First-principles data

Mo4WSi3 (101) surface (I4/mcm, #140), 6.6 Å film by MVS => calculated bandgap energy 0.00 eV
AuLa2Ge (110) surface (P4/mmm, #123), 5.1 Å film by DFT-HSE06 => calculated bandgap energy 0.00 eV
Mo6WNb3 (010) surface (P21/m, #11), 9.0 Å film by DFT-HSE06 => calculated bandgap energy 0.00 eV
AuSr2P (R3m, #160) by DFT-HSE06 => calculated bandgap energy 1.06 eV
Tc2P3 (100) surface (C2/m, #12), 15.3 Å film by DFT-PBEsol => calculated bandgap energy 0.00 eV
AgHf6Sb2, (10-10)-oriented film, about 13 Å thick (on the ordered crystal's own axes), with Sc for the outermost Hf by HSEsol => calculated bandgap energy 0.00 eV
MgHg2SeTe2 (Cm) by DFT-r2SCAN => calculated bandgap energy 0.44 eV
Fe4La2AsPN2 (Amm2, #38) by PBEsol+DMFT => calculated bandgap energy 0.00 eV
TaSn2VTe2Se6 (Pm, #6) by rev-vdW-DF2 => calculated bandgap energy 0.00 eV
Mg5Ca3C16 (Fmmm, #69) by GLLB-SC => calculated bandgap energy 3.98 eV
NbLaO4 (010) surface (P2/c, #13), 11.3 Å film by DFT-r2SCAN => calculated bandgap energy 3.98 eV; vs lab value: bulk NbLaO4 (monoclinic fergusonite, C2/c): band gap = 4.35 eV (powder, UV-vis diffuse reflectance)
Nb8Se3S (I4mm) by rVV10 => calculated bandgap energy 0.00 eV
CoCuCsS2 (100) surface (I-4m2, #119), 3.8 Å film by DFT-PBEsol => calculated bandgap energy 0.00 eV
AgMg3Au2Pt2 (R-3m, #166) by DFT-PBEsol => calculated bandgap energy 0.00 eV
MgO (P63mc), (11-20) surface, 6.5 Å film by DFT-HSE06 => calculated bandgap energy 4.49 eV; vs lab value: bulk MgO (phase not stated): band gap = 7.8 eV (bulk value, approximate)
Pt6Y2P (0001) surface (R-3m, #166), 5.7 Å film by HSE03 => calculated bandgap energy 0.00 eV
Cs2Au4AsP (Amm2) by PBEsol0 => calculated bandgap energy 2.26 eV
Cu2SrSe2 (P-3m1, #164) by HISS => calculated bandgap energy 2.18 eV
Ta2Ru (I4/mmm), (001) surface, 14.5 Å film by DFT-PBEsol => calculated bandgap energy 0.00 eV
V2MoTe6 (C2/m), sheet, 1 layer by rVV10 => calculated bandgap energy 0.00 eV
Ag4SrGe2 (100) surface (Cmmm, #65), 6.6 Å film by DFT-HSE06 => calculated bandgap energy 0.00 eV
Sn2TaS4Se2 (Cm, #8), isolated sheet, 2 layers by HSE06+D3(BJ) => calculated bandgap energy 0.00 eV
NbRb2Br2I4 (C2/m, #12) by DFT-PBEsol => calculated bandgap energy 0.00 eV
Ni2PtZr2 (100) surface (P4/mbm, #127), 6.9 Å film by DFT-HSE06 => calculated bandgap energy 0.00 eV
SnAgSc (10-10) surface (P63mc, #186), 15.8 Å film by DFT-HSE06 => calculated bandgap energy 0.00 eV
TlCsF2 (001) surface (C2/m, #12), 5.4 Å film by DFT-HSE06 => calculated bandgap energy 4.76 eV
Pt4Ir3CoSi4 (I-42m, #121) by DFT-PBEsol => calculated bandgap energy 0.00 eV
Zr2NaAsTe2 (R-3m, #166) by HISS+SOC => calculated bandgap energy 0.00 eV
Mn2AlO6, (10-10) film, about 8 Å thick (on the ordered crystal's own axes), with Cr for the outermost Mn by DFT-PBEsol => calculated bandgap energy 0.85 eV
CoRhLa6 (11-20) surface (R-3, #148), 10.1 Å film by DFT-HSE06 => calculated bandgap energy 0.00 eV
Ca2SCl2 (P-3m1, #164) by HISS => calculated bandgap energy 5.39 eV
CoRb3H6 (Fm-3m, #225) by DFT-HSE06 => calculated bandgap energy 4.44 eV